Computed values

In experiments on AgGaTe2 (I-42d), the thermal conductivity is 1 W/(m K) (chalcopyrite, 300 K). Boltzmann equation in r2SCAN gives chalcopyrite silver gallium telluride (temperature: 300) a directionally averaged lattice thermal conductivity κ$_{L}$ at room temperature from the r2SCAN phonon BTE of 1.73 W/m-K, a κ$_{lat}$ along the lowest-conductivity axis (T = 300 K, BTE, r²SCAN) of 1.73 W/m-K, a r2SCAN Boltzmann-transport lattice thermal conductivity anisotropy (highest/lowest direction) at room temperature of 1.00, a mean relative phonon linewidth at room temperature (BTE, r2SCAN) of 3.09 % and a proportion of κ$_{L}$ due to wave-like phonon tunnelling at room temperature (Boltzmann equation, r2SCAN) of 4.90 %.

Boltzmann equation in r2SCAN gives KCdAs (P4/nmm) (temperature: 300) a directionally averaged lattice thermal conductivity κ$_{L}$ at room temperature from the r2SCAN phonon BTE of 1.75 W/m-K, a κ$_{lat}$ along the lowest-conductivity axis (T = 300 K, BTE, r²SCAN) of 0.99 W/m-K, a r2SCAN Boltzmann-transport lattice thermal conductivity anisotropy (highest/lowest direction) at room temperature of 2.15, a mean relative phonon linewidth at room temperature (BTE, r2SCAN) of 3.04 % and a proportion of κ$_{L}$ due to wave-like phonon tunnelling at room temperature (Boltzmann equation, r2SCAN) of 5.28 %.

Boltzmann equation in r2SCAN+rVV10 gives RhAs$_{2}$ (rhodium diarsenide) (P2$_{1}$/c) (temperature: 300) a directionally averaged lattice thermal conductivity κ$_{L}$ at room temperature from the r2SCAN phonon BTE of 30.35 W/m-K, a κ$_{lat}$ along the lowest-conductivity axis (T = 300 K, BTE, r²SCAN) of 26.53 W/m-K, a r2SCAN Boltzmann-transport lattice thermal conductivity anisotropy (highest/lowest direction) at room temperature of 1.23, a mean relative phonon linewidth at room temperature (BTE, r2SCAN) of 0.21 % and a proportion of κ$_{L}$ due to wave-like phonon tunnelling at room temperature (Boltzmann equation, r2SCAN) of 0.34 %.

Boltzmann equation in r2SCAN gives NaInSn$_{2}$ (P2$_{1}$2$_{1}$2$_{1}$) (temperature: 300) a directionally averaged lattice thermal conductivity κ$_{L}$ at room temperature from the r2SCAN phonon BTE of 0.85 W/m-K, a κ$_{lat}$ along the lowest-conductivity axis (T = 300 K, BTE, r²SCAN) of 0.74 W/m-K, a r2SCAN Boltzmann-transport lattice thermal conductivity anisotropy (highest/lowest direction) at room temperature of 1.42, a mean relative phonon linewidth at room temperature (BTE, r2SCAN) of 4.18 % and a proportion of κ$_{L}$ due to wave-like phonon tunnelling at room temperature (Boltzmann equation, r2SCAN) of 15.58 %.

As measured, Y3Cu3Sb4 (I-43d) has a thermal conductivity of 3.8 W/(m K) (300 K, less the electrons' part). Boltzmann equation in r2SCAN+rVV10 gives Y$_{3}$Cu$_{3}$Sb$_{4}$ (I-43d) (temperature: 300) a directionally averaged lattice thermal conductivity κ$_{L}$ at room temperature from the r2SCAN phonon BTE of 2.82 W/m-K, a κ$_{lat}$ along the lowest-conductivity axis (T = 300 K, BTE, r²SCAN) of 2.82 W/m-K, a r2SCAN Boltzmann-transport lattice thermal conductivity anisotropy (highest/lowest direction) at room temperature of 1.00, a mean relative phonon linewidth at room temperature (BTE, r2SCAN) of 0.93 % and a proportion of κ$_{L}$ due to wave-like phonon tunnelling at room temperature (Boltzmann equation, r2SCAN) of 8.36 %.